Computed values

- double perovskite Ba₂CaTeO₆: r2SCAN+U ΔSCF, scaled to measurement estimated energy of Ce³⁺'s lowest 4f-5d absorption 3.39 eV
- BaHCl₃ (space group P2₁/c, #14): r2SCAN+U ΔSCF, scaled to measurement estimated energy of Ce³⁺'s lowest 4f-5d absorption 3.87 eV
- NaGdO₂ (space group I4₁/amd, #141): PBEsol ΔSCF, scaled to measurement estimated energy of Ce³⁺'s lowest 4f-5d absorption 3.10 eV
- Gd3AlO6 (space group Cmc21): PBEsol ΔSCF, scaled to measurement estimated energy of Ce³⁺'s lowest 4f-5d absorption 3.08 eV
- KGdS₂ (space group R-3m, #166): PBEsol ΔSCF, scaled to measurement estimated energy of Ce³⁺'s lowest 4f-5d absorption 2.66 eV
- La2SF4 (space group R-3m): PBEsol ΔSCF, scaled to measurement estimated energy of Ce³⁺'s lowest 4f-5d absorption 4.65 eV
- Sr₃Ga₃Ge₂SbO₁₄ (space group P321, #150): PBEsol ΔSCF, scaled to measurement estimated energy of Ce³⁺'s lowest 4f-5d absorption 3.45 eV
- Sr₂OI₂ (space group Ibam, #72): r2SCAN+U ΔSCF, scaled to measurement estimated energy of Ce³⁺'s lowest 4f-5d absorption 2.96 eV
- CaAl₂O₄ (space group P4₁22, #91): PBEsol ΔSCF, scaled to measurement estimated energy of Ce³⁺'s lowest 4f-5d absorption 2.57 eV
- CaZnF₄ (space group I4₁/a, #88): r2SCAN+U ΔSCF, scaled to measurement estimated energy of Ce³⁺'s lowest 4f-5d absorption 4.17 eV
- Rb₃GdBr₆ (space group C2, #5): r2SCAN+U ΔSCF, scaled to measurement estimated energy of Ce³⁺'s lowest 4f-5d absorption 3.56 eV
- Ba2SrTeO6 (space group C2/m): r2SCAN+U ΔSCF, scaled to measurement estimated energy of Ce³⁺'s lowest 4f-5d absorption 3.29 eV
- Sr₃(BO₃)₂ (space group R-3c, #167): r2SCAN+U ΔSCF, scaled to measurement estimated energy of Ce³⁺'s lowest 4f-5d absorption 3.43 eV
- SrY₂O₄ (space group Pnma, #62): r2SCAN+U ΔSCF, scaled to measurement estimated energy of Ce³⁺'s lowest 4f-5d absorption 2.60 eV
- Sr₃SbBO₃ (space group P6₃/mmc, #194): r2SCAN+U ΔSCF, scaled to measurement estimated energy of Ce³⁺'s lowest 4f-5d absorption 2.62 eV
- Sr₂LaSbO₆ (space group P2₁/c, #14): r2SCAN+U ΔSCF, scaled to measurement estimated energy of Ce³⁺'s lowest 4f-5d absorption 3.00 eV
- Sr₃Ga₂N₄ (space group Pnna, #52): PBEsol ΔSCF, scaled to measurement estimated energy of Ce³⁺'s lowest 4f-5d absorption 2.60 eV
- NaLa(CO₃)₂ (space group Pmc2₁, #26): PBEsol ΔSCF, scaled to measurement estimated energy of Ce³⁺'s lowest 4f-5d absorption 3.61 eV
- pyrochlore La₂Zr₂O₇: PBEsol ΔSCF, scaled to measurement estimated energy of Ce³⁺'s lowest 4f-5d absorption 3.50 eV
- zircon-type LuPO₄: r2SCAN+U ΔSCF, scaled to measurement estimated energy of Ce³⁺'s lowest 4f-5d absorption 3.90 eV
- olivine-type NaGdGeO₄: r2SCAN+U ΔSCF, scaled to measurement estimated energy of Ce³⁺'s lowest 4f-5d absorption 3.30 eV
- Ba₃ZnO₄ (space group Pnma, #62): r2SCAN+U ΔSCF, scaled to measurement estimated energy of Ce³⁺'s lowest 4f-5d absorption 2.89 eV
- xenotime YPO4 (space group I41/amd): r2SCAN+U ΔSCF, scaled to measurement estimated energy of Ce³⁺'s lowest 4f-5d absorption 3.91 eV
- Y₂O₃ (space group R-3, #148): PBEsol ΔSCF, scaled to measurement estimated energy of Ce³⁺'s lowest 4f-5d absorption 2.61 eV